First-principles data

rock-salt AgBr (Fm-3m) | PBE+D3 (remark: without LO-TO splitting) | maximum zone-center phonon frequency (no LO-TO splitting): 74 cm-1; vs measured: highest zone-centre phonon = 79 cm⁻¹ (290 K, far-infrared reflection)
ZnIn$_{2}$S$_{4}$, ultrathin sheet, +1.2% biaxial strain in its plane | PBE (remark: without LO-TO splitting) | maximum zone-center phonon frequency (no LO-TO splitting): 356 cm-1
YScO$_{3}$ (No. 167) | PBE (remark: without LO-TO splitting) | maximum zone-center phonon frequency (no LO-TO splitting): 670 cm-1
Mg2CdZnO4 (P3m1), +6.75% shear strain between [1-100] and [0001] | PBEsol (remark: without LO-TO splitting) | maximum zone-center phonon frequency (no LO-TO splitting): 619 cm-1
TiSiO4 (I41md) | SevenNet-0+D3(BJ) (machine-learned potential) (remark: without LO-TO splitting) | maximum zone-center phonon frequency (no LO-TO splitting): 893 cm-1
ordered Cd$_{0.5}$Hg$_{0.5}$S$_{0.5}$Te$_{0.5}$ (No. 160) | PBE (remark: without LO-TO splitting) | maximum zone-center phonon frequency (no LO-TO splitting): 239 cm-1
Mg2STe (P3m1), +2% biaxial strain in the (11-20) plane, other dimensions held | MACE-MPA-0+D3(BJ) (machine-learned potential) (remark: without LO-TO splitting) | maximum zone-center phonon frequency (no LO-TO splitting): 319 cm-1
RuFeSe4 (P2/m) | PBEsol+U (remark: without LO-TO splitting) | maximum zone-center phonon frequency (no LO-TO splitting): 310 cm-1
ordered W$_{0.5}$Mo$_{0.5}$S$_{2}$, ultrathin sheet | Stillinger-Weber (force field) (remark: without LO-TO splitting) | maximum zone-center phonon frequency (no LO-TO splitting): 498 cm-1
CoCu$_{7}$In$_{4}$ (No. 164) | PET-OMat-S (machine-learned potential) (remark: without LO-TO splitting) | maximum zone-center phonon frequency (no LO-TO splitting): 190 cm-1
Sr$_{3}$Zr$_{3}$Sn$_{2}$C$_{2}$ (No. 115) | PET-MAD-S 1.6 (machine-learned potential) (remark: without LO-TO splitting) | maximum zone-center phonon frequency (no LO-TO splitting): 618 cm-1
RbKHg2F6 (P4/mmm) | SevenNet-l3i5 (machine-learned potential) (remark: without LO-TO splitting) | maximum zone-center phonon frequency (no LO-TO splitting): 362 cm-1
TiWN (P4/nmm) | PET-OMAD-S (machine-learned potential) (remark: without LO-TO splitting) | maximum zone-center phonon frequency (no LO-TO splitting): 552 cm-1
CeNi$_{4}$Cd (No. 216), +1.5% uniaxial strain along [001] | PET-OMat-S (machine-learned potential) (remark: without LO-TO splitting) | maximum zone-center phonon frequency (no LO-TO splitting): 285 cm-1
sapphire (Al$_{2}$O$_{3}$), -3.6% biaxial strain in the (0001) plane | PBE (remark: without LO-TO splitting) | maximum zone-center phonon frequency (no LO-TO splitting): 775 cm-1; vs measured: unstrained Al2O3 (corundum, R-3c): highest zone-centre phonon = 751 cm⁻¹ (ceramic, Raman backscattering)
CaPbTi$_{2}$O$_{5}$Se (No. 38) | PBE (remark: without LO-TO splitting) | maximum zone-center phonon frequency (no LO-TO splitting): 791 cm-1
SrB6 (Pm-3m) | r2SCAN (remark: without LO-TO splitting) | maximum zone-center phonon frequency (no LO-TO splitting): 1211 cm-1
In$_{2}$B$_{4}$NSb$_{5}$ (No. 156) | PET-OMAD-S (machine-learned potential) (remark: without LO-TO splitting) | maximum zone-center phonon frequency (no LO-TO splitting): 996 cm-1
ordered Sc$_{0.5}$In$_{0.5}$N (No. 166), -0.75% uniaxial strain along [0001] | PBEsol (remark: without LO-TO splitting) | maximum zone-center phonon frequency (no LO-TO splitting): 584 cm-1
ZrMoCSi (No. 160) | PET-OMat-S (machine-learned potential) (remark: without LO-TO splitting) | maximum zone-center phonon frequency (no LO-TO splitting): 603 cm-1
ordered ZnS$_{0.5}$Se$_{0.5}$ (No. 156) | LDA (remark: without LO-TO splitting) | maximum zone-center phonon frequency (no LO-TO splitting): 321 cm-1
NiO (P42/mnm) | PBEsol (remark: without LO-TO splitting) | maximum zone-center phonon frequency (no LO-TO splitting): 579 cm-1; vs measured: NiO (R-3m): highest zone-centre phonon = 398.6 cm⁻¹ (295 K, infrared reflectivity)
AlTaO$_{4}$ (No. 141) | PBEsol (remark: without LO-TO splitting) | maximum zone-center phonon frequency (no LO-TO splitting): 960 cm-1
Li$_{4}$AgF$_{5}$ (No. 12) | PET-MAD-S 1.6+D3(BJ) (machine-learned potential) (remark: without LO-TO splitting) | maximum zone-center phonon frequency (no LO-TO splitting): 554 cm-1
MgGeN$_{2}$ (No. 156), +2% biaxial strain in the (0001) plane | RPBE (remark: without LO-TO splitting) | maximum zone-center phonon frequency (no LO-TO splitting): 747 cm-1
TiGeC$_{2}$ (No. 186) | PBEsol (remark: without LO-TO splitting) | maximum zone-center phonon frequency (no LO-TO splitting): 754 cm-1
Al$_{3}$Co (No. 221) | EAM (force field) (remark: without LO-TO splitting) | maximum zone-center phonon frequency (no LO-TO splitting): 309 cm-1
Ni$_{3}$Cu$_{3}$Sb$_{2}$ (No. 25) | PET-OMat-S (machine-learned potential) (remark: without LO-TO splitting) | maximum zone-center phonon frequency (no LO-TO splitting): 221 cm-1
Mg$_{2}$LaSbO$_{6}$ (No. 148) | PBEsol (remark: without LO-TO splitting) | maximum zone-center phonon frequency (no LO-TO splitting): 693 cm-1
brizziite (NaSbO$_{3}$), +2.4% biaxial strain in the (0001) plane, other dimensions held | PET-OMAD-S (machine-learned potential) (remark: without LO-TO splitting) | maximum zone-center phonon frequency (no LO-TO splitting): 603 cm-1
hexagonal close-packed Nb | PET-OMat-S (machine-learned potential) (remark: without LO-TO splitting) | maximum zone-center phonon frequency (no LO-TO splitting): 237 cm-1
WPt$_{2}$Te$_{6}$ (No. 12) | SevenNet-l3i5 (machine-learned potential) (remark: without LO-TO splitting) | maximum zone-center phonon frequency (no LO-TO splitting): 176 cm-1